Task: estimate the r2SCAN+rVV10 result for trigonal Bi4Te (P-3m1).
Answer: volume per atom 34.7 Å³ per atom

Q: What does r2SCAN+rVV10 give for monoclinic PtNiS2Cl2 (P2/m)?
A: The volume per atom is 19.9 Å³ per atom.

Q: What does DFT (r2SCAN) give for HfZr2TiPt4 (Pmm2)?
A: The volume per atom is 18.4 Å³ per atom.

Task: estimate the DFT (r2SCAN) result for orthorhombic SiO2 (silicon(IV) oxide) (Fdd2).
Answer: volume per atom 11.7 Å³ per atom
As measured, SiO2 (P3221) has a volume of 12.56 Å³/atom (diffraction).

Task: estimate the hybrid DFT (HSE06) result for orthorhombic ordered Sn0.5Ge0.5B3 (Imma).
Answer: volume per atom 11.4 Å³ per atom

Q: What does DFT (r2SCAN) give for rhombohedral RuPbBa3O6 (R-3c)?
A: The volume per atom is 16.9 Å³ per atom.

Task: estimate the DFT (r2SCAN) result for orthorhombic ScCa2NaO4 (Cmmm).
Answer: volume per atom 12.8 Å³ per atom

Task: estimate the DFT (r2SCAN) result for tetragonal TiZnCu2Te4 (P-42m).
Answer: volume per atom 27.3 Å³ per atom

Q: What does DFT (r2SCAN) give for trigonal Hf6O2N (P-31m)?
A: The volume per atom is 15.3 Å³ per atom.

Q: What does DFT (r2SCAN) give for triclinic ordered Hf0.25Zr0.75O2 (P1)?
A: The volume per atom is 11.3 Å³ per atom.

Task: estimate the r2SCAN+rVV10 result for Cs2AgIn3Te6 (C2/c).
Answer: volume per atom 39.8 Å³ per atom

Task: estimate the hybrid DFT (HSE06) result for monoclinic ZrPbBaPoO6 (C2/c).
Answer: volume per atom 15.4 Å³ per atom